Calculated properties

WRu$_{3}$Si$_{2}$ in P$\bar{3}$m1, no. 164 by r²SCAN -> mean atomic volume 13 Å3/atom
Zn$_{16}$Hf$_{7}$TiO$_{32}$ in C2/m, no. 12 by r²SCANh -> mean atomic volume 12 Å3/atom
In2Bi in P63/mmc by r²SCAN+rVV10 -> mean atomic volume 28 Å3/atom
In$_{6}$Se$_{7}$ in P2$_{1}$/m, no. 11 by r²SCAN+rVV10 -> mean atomic volume 26 Å3/atom; vs expt.: In6Se7 (P21): volume 25.55 Å³/atom (diffraction)
Cu2ZnSiSe2S2 in C2 by r²SCAN -> mean atomic volume 19 Å3/atom
CdGaSbS in Pmn2$_{1}$, no. 31 by r²SCAN+rVV10 -> mean atomic volume 27 Å3/atom
Ca$_{2}$Zr$_{7}$O$_{16}$ in R$\bar{3}$, no. 148 by r²SCAN -> mean atomic volume 12 Å3/atom
Cu$_{8}$Ga$_{7}$TcO$_{16}$ in P1, no. 1 by r²SCAN -> mean atomic volume 12 Å3/atom